Calculated properties

With vdW-DF3-opt2, we obtain for the CaZn<sub>3</sub>Ge<sub>2</sub> (100) surface (C2/m) (7.2 Å thick film) a WF of 4.0 eV. Calculations on the Ir<sub>3</sub>Rh (111) surface (Pm-3m) (4.4 Å thick film) with MS1 yield a WF of 5.4 eV. With HSE12, we obtain for the Ca<sub>3</sub>Pd<sub>2</sub>Au (110) surface (P4/mmm) (9.9 Å thick film) a WF of 2.9 eV. Calculations on the Co<sub>6</sub>PdNi (11-20) surface (P3m1) (5.0 Å thick film) with PBEsol yield a WF of 4.6 eV. Calculations on the (010) surface of Y6C2N (C2/m) (7.1 Å film) with LDA yield a WF of 2.1 eV. With HSE06, we obtain for the HfMoN<sub>2</sub> (100) surface (Pnma) (10.9 Å thick film) a WF of 4.5 eV. With MVS, we obtain for the TiVGe (001) surface (P4/nmm) (21.0 Å thick film) a WF of 3.2 eV. Calculations on the SrIrCuZn (11-20) surface (R3m) (4.3 Å thick film) with HSE06 yield a WF of 3.6 eV. Calculations on the (11-20) surface of Co4Pt2Cu (R-3m) (5.2 Å film) with PBEsol yield a WF of 4.8 eV. With HISS, we obtain for the (010) surface of Ag5In2Sn2 (P-1) (10.1 Å film) a WF of 4.1 eV. With PBEsol, we obtain for a (100) surface slab of Ir<sub>2</sub>CoZn (t ≈ 9 Å, outermost Co atoms replaced with Mn) (remark: doubtful) a WF of 5.0 eV. Calculations on the (11-20) surface of La2CuZnSi2 (P-6m2) (8.3 Å film) with PBEsol yield a WF of 3.5 eV. Calculations on the U<sub>2</sub>Co<sub>2</sub>In (100) surface (P4/mbm) (14.6 Å thick film) with LDA yield a WF of 3.5 eV. With LDA, we obtain for a (010) surface slab of IrRhAl<sub>4</sub> (thickness: approx. 7 Å, indexing: ordered cell) a WF of 4.5 eV. Calculations on the (010) surface of Sc3Hf2ZrN6 (C2/m) (14.3 Å film) with r2SCAN+SOC yield a WF of 2.6 eV. Calculations on the AuAg<sub>3</sub> (010) surface (C2/m) (8.6 Å thick film) with r2SCAN+D3(BJ) yield a WF of 4.3 eV. Calculations on the Sc<sub>6</sub>SiSe<sub>3</sub>S<sub>2</sub> (010) surface (C2/m) (11.2 Å thick film) with HSEsol yield a WF of 2.8 eV. With r2SCAN, we obtain for the BaZn<sub>2</sub> (110) surface (Imma) (10.5 Å thick film) a WF of 2.7 eV. Calculations on the TaAgS<sub>2</sub> (10-10) surface (P6<sub>3</sub>/mmc) (5.7 Å thick film) with HSE06 (remark: doubtful) yield a WF of 4.5 eV. Calculations on the TaRuCoGa (110) surface (F-43m) (8.5 Å thick film) with PBEsol yield a WF of 4.6 eV. With vdW-DF2, we obtain for the ZrTi<sub>6</sub>Sb<sub>6</sub> (10-11) surface (P6/mmm) (12.9 Å thick film) a WF of 4.4 eV. Calculations on a (001) surface slab of NiPt (t ≈ 8 Å, outermost Ni atoms replaced with Ru) with r2SCAN (remark: doubtful) yield a WF of 5.4 eV. With rMS-RPBEl, we obtain for a two-dimensional (2D) nanosheet of OsO<sub>2</sub>Cl<sub>2</sub> (I4/mmm) (3-layer-thick film) (remark: doubtful) a WF of 7.0 eV. With HSE06, we obtain for the TaMo<sub>2</sub> (110) surface (P4/mmm) (9.0 Å thick film) a WF of 4.6 eV. Calculations on the L10 CoNi (110) surface (P4/mmm) (6.9 Å thick film) with LDA yield a WF of 5.1 eV. With PBEsol, we obtain for the ZrIrPdAl (110) surface (F-43m) (4.5 Å thick film) a WF of 4.0 eV. With HSE06, we obtain for the Sc<sub>4</sub>RhNi<sub>2</sub> (0001) surface (R-3m) (21.6 Å thick film) a WF of 2.7 eV. Calculations on the NiAgCu<sub>4</sub> (11-20) surface (P-3m1) (7.8 Å thick film) with HISS (remark: doubtful) yield a WF of 4.2 eV. With r2SCAN+D4, we obtain for the (110) surface of AgCuAl3 (I4mm) (4.0 Å film) a WF of 4.4 eV. Calculations on the CaAu<sub>4</sub>Cd<sub>2</sub> (100) surface (I4/mmm) (3.5 Å thick film) with r2SCAN yield a WF of 4.9 eV. With PBEsol, we obtain for the (010) surface of Mn2Co3Si (Cmmm) (6.0 Å film) a WF of 4.8 eV. With r2SCAN, we obtain for the Co (0001) surface (R-3m) (6.7 Å thick film) a WF of 4.6 eV. Measurements on Co (hcp, P63/mmc) find a work function of 5.1 eV ((0001) face, 300 K, photoemission).